Computed values

When an Al3P2As(100) slab (space group Imm2, #44) (3.9 Å film) is calculated with GGA-PBEsol, the surface formation energy is 0.76 J m-2.
We ran PET-OMAD-S (machine-learned potential) on CuInO2 (space group R3m) and found that its atomic volume is 13.5 Å³ per atom. When CuInO2 (R-3m) is measured, the volume is 13.60 Å³/atom (diffraction).